Simulation summary

Calculations on TaWRu4In2 (R-3m) (1 + 1 superlattice) with HSE12s yield a computed electronic band gap of 0.00 eV.
Calculations on Ag1 Mg1 Sc2 (Cmcm) with HSE06 yield a computed electronic band gap of 0.00 eV.
With DD-RSH-CAM, we obtain for fergusonite YNbO4 (C2/c) a computed electronic band gap of 6.41 eV. When YNbO4 (C2/c) is measured, the band gap is 4.55 eV (monoclinic fergusonite, powder, UV-vis diffuse reflectance).
Calculations on InGaP2 (P3m1) (3 + 3 superlattice) with LDA yield a computed electronic band gap of 0.35 eV. In the lab, InGaP2 (alloy, F-43m) shows a band gap of 1.9 eV (295 K).
With HSE06, we obtain for ZnSnSb2 (I-42d) a computed electronic band gap of 0.48 eV. Measurements on it find a band gap of 0.4 eV (chalcopyrite).
Calculations on Cu1 Ni1 (P-6m2) (1 + 1 superlattice) with r2SCAN yield a computed electronic band gap of 0.00 eV.
Calculations on MgYCuP2 (P3m1) with PBEsol yield a computed electronic band gap of 0.17 eV.
Calculations on ordered Zn0.5Hg0.5AsP (R3m) (1 + 1 superlattice) with HSE06 yield a computed electronic band gap of 0.00 eV.
With r2SCAN, we obtain for Au2 Ti1 (P6/mmm) a computed electronic band gap of 0.00 eV.
Calculations on S1 Ti3 (Cmcm) with HSE06 yield a computed electronic band gap of 0.00 eV. Experiment gives S1 Ti3 (phase not stated) a band gap of 0 eV (metallic, no gap).
Calculations on NaLiLaBiSe4 (Pm) (2 + 2 superlattice) with CAM-B3LYP yield a computed electronic band gap of 4.49 eV.
With sX-LDA, we obtain for monteponite (cadmium oxide) a computed electronic band gap of 0.90 eV. When it is measured, the optical gap is 2.5 eV.
Calculations on Hf1 Pd1 Si1 (Pnma) with vdW-DF3-opt2 yield a computed electronic band gap of 0.00 eV.
With HSE06, we obtain for ordered SnMo0.5W0.5O4 (Imm2) (1 + 1 superlattice) a computed electronic band gap of 0.82 eV.
With r2SCAN+rVV10, we obtain for ordered Ta0.5Nb0.5SeS (Cm) (1 + 1 superlattice) a computed electronic band gap of 0.00 eV.
Calculations on rock-salt cadmium telluride (Fm-3m) with HSE12s yield a computed electronic band gap of 0.00 eV. When CdTe (sphalerite, F-43m) is measured, the band gap is 1.5 eV (at Γ).
With SCAN+rVV10, we obtain for ordered CoSi0.5Ge0.5 (Pm) (4 + 4 superlattice) a computed electronic band gap of 0.00 eV.
Calculations on CrTi2HfC2N2 (Cm) (4 + 4 superlattice) with MS-B86bl yield a computed electronic band gap of 0.00 eV.
Calculations on Co4 Cu1 Mn1 Sn2 (P4/mmm) (1 + 1 superlattice) with LDA yield a computed electronic band gap of 0.00 eV.
Calculations on Cr1 Ti2 (I4/mmm) with PBEsol+DMFT yield a computed electronic band gap of 0.00 eV.
Calculations on Au1 Ba4 Cu1 Pt2 (R3m) (2 + 2 superlattice) with r2SCAN yield a computed electronic band gap of 0.00 eV.
Calculations on Cr1 Mn1 Ti1 (I4mm) with r2SCAN yield a computed electronic band gap of 0.00 eV.
Calculations on a sheet of LuOBr (lutetium oxybromide) (two layers, turned 180°, Br over O) with HISS+SOC yield a computed electronic band gap of 5.43 eV.
With optB86b-vdW, we obtain for CsSnI3 (cesium tin iodide) (R3m) (remark: doubtful: the k-mesh, or the interpolation on it, may be too coarse) a computed electronic band gap of 0.42 eV.